Simulation summary

PBEsol predicts that HfAl2PbO6 (P4/mmm, No. 123) (under 6 GPa pressure) has a volume of 9.8 Å3/atom.

Experimentally, unstrained Cu2CsCl3 (Cmcm) has a volume of 26.35 Å³/atom (diffraction). PBEsol gives Cu2CsCl3 (Cmcm, No. 63) ((001) biaxial strain, ε = +4.5%) a volume of 27.1 Å3/atom.

optB88-vdW predicts that AZTS (Ag2ZnSnS4) (I-42m, No. 121) ((110) biaxial strain, ε = -1.5%) has a volume of 23.6 Å3/atom.

PBE gives tantalum monophosphide (TaP) (I4_1md, No. 109) a volume of 15.8 Å3/atom.

PET-MAD-S 1.6 (machine-learned potential) predicts that SnPbBa2O6 (P4/mmm, No. 123) ((001) biaxial strain, ε = -2.25%) has a volume of 14.5 Å3/atom.

PBE+U predicts that AgCo3Cr4O12 (Im-3, No. 204) has a volume of 10.1 Å3/atom.

PET-OMat-S (machine-learned potential) gives Zn3Sn3As4 (P-42m, No. 111) (under 1 GPa pressure) a volume of 25.9 Å3/atom.

Experimentally, In (I4/mmm) has a volume of 26.02 Å³/atom (diffraction). r2SCAN predicts that indium metal (In) (Pm-3m, No. 221) has a volume of 28.3 Å3/atom.